At the vdW-DF-cx level, H4B2O4 [#14] shows a lattice constant a of 7.317 Å, a lattice constant b of 7.632 Å, a lattice constant c of 7.098 Å and a cell angle β of 116.12 degrees.
According to an optimally tuned hybrid with spin-orbit coupling, wurtzite ZnS [P63mc] (on the r2SCAN structure) has a calculated band gap of 4.06 eV. In the lab, it shows a band gap of 3.91 eV (2H, 2 K, gap at Gamma).
According to HSE06, LiI (lithium iodide) [#225] has a calculated least direct gap of 5.30 eV. Experiment gives it a band gap of 6.0 eV.
According to an optimally tuned hybrid with spin-orbit coupling, CdIn2S4 (cadmium indium sulfide) [#227] (single point on the r2SCAN geometry) has a calculated band gap of 2.47 eV. Experiment gives it a band gap of 2.3 eV (spinel).
According to revTPSS, Fe2BP3O12 [#176] has a lattice constant a of 8.096 Å and a lattice constant c of 7.482 Å. In experiments on Fe2BP3O12 (P63/m), a = 8.031, c = 7.409 Å (293 K, diffraction).
At the optB88-vdW level, zinc-blende GaN [F-43m] shows a volume of 11.7 Å³ per atom. As measured, GaN (P63mc) has a volume of 11.52 Å³/atom (diffraction).
At the LDA level, TmNi2B2C [#139] shows a longitudinal speed of sound of 6.15 km/s, a transverse speed of sound of 3.07 km/s and a Debye temperature of 468 K. In the lab, TmNi2B2C (phase not stated) shows a Debye temperature of 320 K (1.5 to 400 K, calorimetric, specific heat).
At the optB86b-vdW level, Sr2CaWO6 (strontium calcium tungsten oxide) [#14] shows a formation energy of -3.03 eV per atom.
According to r2SCAN, NdPO4 [#14] has a formation energy of -3.26 eV per atom. Experimentally, NdPO4 (P21/c) has a formation enthalpy of -1965 kJ/mol, or -3.394 eV/atom (monazite, powder, 298.15 K, high temperature drop solution calorimetry).
At the rev-vdW-DF2 level, B1 BaO shows a lattice constant a of 5.530 Å. Measurements on BaO (Fm-3m) find a = 5.53 Å (rock salt).
According to LAK, ThCr2Si2-type BaPd2As2 [I4/mmm] has a lattice constant a of 4.614 Å and a lattice constant c of 10.507 Å. Experimentally, it has a = 4.489, c = 10.322 Å (ThCr2Si2-type tetragonal, single crystal, 300 K, powder X-ray diffraction).
According to optB88-vdW, full-Heusler Ni2NbSn has a formation energy of -0.19 eV per atom.